Simulation summary

## otavite (cadmium carbonate)
DFT-LDA results
atomic volume: 11.1 Å³ per atom
experiment: volume 11.39 Å³/atom (diffraction)

## cubic K3Sb (Fm-3m)
PBE+D3(BJ) results
atomic volume: 36.5 Å³ per atom
experiment: volume 38.29 Å³/atom (diffraction)

## rhombohedral GaAlN2 (R-3m), -0.8% strain applied along the [0001] axis
DFT (PBEsol) results
atomic volume: 8.8 Å³ per atom

## tetragonal Ta2Si (ditantalum silicide) (I4/mcm), at 16 GPa
r2SCAN meta-GGA results
atomic volume: 15.0 Å³ per atom

## AlB2-type YB2 (P6/mmm)
MACE-MPA-0 (machine-learned potential) results
atomic volume: 11.9 Å³ per atom
experiment: volume 11.98 Å³/atom (diffraction)

## Nowotny–Juza lithium zinc nitride
DFT-LDA results
atomic volume: 9.2 Å³ per atom
experiment: volume 9.67 Å³/atom (diffraction)

## 2H-LiNbS2
DFT (PBEsol) results
atomic volume: 15.4 Å³ per atom
experiment: volume 15.49 Å³/atom (diffraction)

## tetragonal InAl2NAs2 (I-4m2)
DFT (PBEsol) results
atomic volume: 19.0 Å³ per atom

## tetragonal LaSBr (lanthanum sulfide bromide) (P4/nmm)
optB88-vdW results
atomic volume: 26.5 Å³ per atom

## trigonal InAlN2 (P3m1), (0001) in-plane biaxial strain of -0.8%
r2SCAN meta-GGA results
atomic volume: 12.8 Å³ per atom

## CdZnS2 (P-4m2)
MS2 results
atomic volume: 22.3 Å³ per atom

## A15 trivanadium silicide, at 6 GPa
DFT (PBEsol) results
atomic volume: 12.2 Å³ per atom
experiment: V3Si (Pm-3n) at ambient pressure: volume 13.24 Å³/atom (diffraction)

## D022-TiGa3, (001) in-plane biaxial strain of +0.5%
r2SCAN meta-GGA results
atomic volume: 15.6 Å³ per atom
experiment: unstrained TiGa3 (I4/mmm): volume 15.67 Å³/atom (diffraction)

## rock salt barium monoxide (Fm-3m)
DFT (PBEsol) results
atomic volume: 20.9 Å³ per atom

## wurtzite gallium(III) nitride (P63mc), (0001) in-plane biaxial strain of -3%
GFN1-xTB (tight binding) results
atomic volume: 12.4 Å³ per atom
experiment: unstrained GaN (P63mc): volume 11.52 Å³/atom (diffraction)

## trigonal TiGe (P-3m1)
PET-OMAD-S (machine-learned potential) results
atomic volume: 16.7 Å³ per atom